Simulation summary

When Bi2WO6 (Aea2) is calculated with r²SCAN+U, the volume per atom is 13.9 Å^3/atom. Measurements on Bi2WO6 (Pca21) find a volume of 13.53 Å³/atom (296 K, diffraction).